Crystal  Symmetry  System  observed  Functional  Remark  Maximum zone-center phonon frequency (no LO-TO splitting) [1/cm]
Ga2AlAsSb2  P3m1  +2.25% uniaxial strain along [0001], other dimensions held  -  DFT-PBEsol  without LO-TO splitting  314
ScAuCo<sub>4</sub>  #216  -  -  DFT-HSE06  doubtful: the run may have ended in a false, metastable or unconverged electronic or spin state; without LO-TO splitting  316
In<sub>3</sub>Ga<sub>4</sub>P<sub>6</sub>As  #160  +3% equibiaxial strain in (0001), other strain components zero  -  DFT-r2SCAN  without LO-TO splitting  363
TiPtGe  #189  -  -  DFT-PBEsol  without LO-TO splitting  274
Mg2Si2PSbAs2  C2  -3% biaxial strain in the (001) plane  -  DFT-r2SCAN  without LO-TO splitting  478
CdZn<sub>2</sub>Se<sub>3</sub>  #156  -  -  DFT-HSE06  without LO-TO splitting  227
HfS<sub>2</sub> (hafnium disulphide)  #166  P = 1.5 GPa  HfS2 (P-3m1) at ambient pressure: highest zone-centre phonon 338 cm⁻¹ (Raman at room temperature)  HSE06+D3  without LO-TO splitting  345
InAl2N3  I-4m2  at 5 GPa  -  DFT-PBEsol  without LO-TO splitting  736
B5Bi2As2Sb  R3m  +2% biaxial strain in the (0001) plane  -  MACE-MPA-0 (machine-learned potential)  without LO-TO splitting  489
Sr<sub>2</sub>SnO<sub>2</sub>SeS  #8  -1% isotropic strain within the (100) plane  -  DFT-r2SCAN  without LO-TO splitting  594
B19 TiPd  Pmma  -  -  BEEF-vdW  without LO-TO splitting  231
MoFe2Al  Fm-3m  -  -  PET-OMat-S (machine-learned potential)  not the ground state; without LO-TO splitting  338
fluorite calcium fluoride  -  -  highest zone-centre phonon 323 cm⁻¹ (fluorite, single crystal, 300 K, Raman spectroscopy)  DFT-r2SCAN  without LO-TO splitting  331
HfNbTi<sub>2</sub>C<sub>4</sub>  #25  -  -  DFT-PBEsol  without LO-TO splitting  687
rock salt quicklime  -  -1.5% axial strain in the [110] direction  unstrained CaO (Fm-3m): highest zone-centre phonon 311 cm⁻¹  DFT-PBEsol  without LO-TO splitting  289
SrGaN  #129  -  -  DFT (LDA)  without LO-TO splitting  689
Mg<sub>2</sub>C<sub>3</sub> (magnesium sesquicarbide)  #12  -1.5% isotropic strain within the (100) plane  -  DFT (LDA)  without LO-TO splitting  1755
CuPt-ordered Ga<sub>0.5</sub>Al<sub>0.5</sub>As  -  P = 0.5 GPa  -  DFT-PBEsol  without LO-TO splitting  361
Y<sub>3</sub>MoRu<sub>4</sub>  #123  -  -  DFT-HSE06  without LO-TO splitting  251
infinite-layer CaFeO<sub>2</sub>  #123  -  -  DFT-PBEsol  without LO-TO splitting  612
CdHg<sub>2</sub>ZnS<sub>4</sub>  #8  -  -  HISS+SOC  without LO-TO splitting  325
CaSrBiAsO<sub>6</sub>  #146  -  -  DFT-PBEsol  without LO-TO splitting  662
alpha-quartz silicon dioxide  -  P = 12 GPa  SiO2 (P3221) at ambient pressure: highest zone-centre phonon 1157 cm⁻¹ (1.5 K, infrared reflectivity fit)  DFT-r2SCAN  without LO-TO splitting  1155
LaLuO3  P3m1  at 6 GPa  -  DFT-PBEsol  without LO-TO splitting  534
Ti<sub>3</sub>S<sub>2</sub>Se<sub>2</sub>Te<sub>2</sub>  #156  -  -  r²SCAN+D3(BJ)  without LO-TO splitting  358
Rb<sub>2</sub>AgInF<sub>6</sub>  #225  -  -  DFT-r2SCAN  without LO-TO splitting  517
ordered In<sub>0.5</sub>Al<sub>0.5</sub>Sb  #160  -  -  DFT-HSE06  without LO-TO splitting  322
CuAl<sub>5</sub>  #12  -  -  DFT-HSE06  without LO-TO splitting  349
Mg<sub>4</sub>PdIn  #97  -  -  DFT-PBEsol  without LO-TO splitting  266
Cs2Ta2TeSSe4  P1  -  -  DFT-PBEsol  without LO-TO splitting  361
Ti<sub>2</sub>Pt<sub>2</sub>Ni<sub>2</sub>InAl  #115  -  -  SevenNet-0 (machine-learned potential)  without LO-TO splitting  285
Ca2SbN3  C2/c  -  -  DFT-PBEsol  without LO-TO splitting  644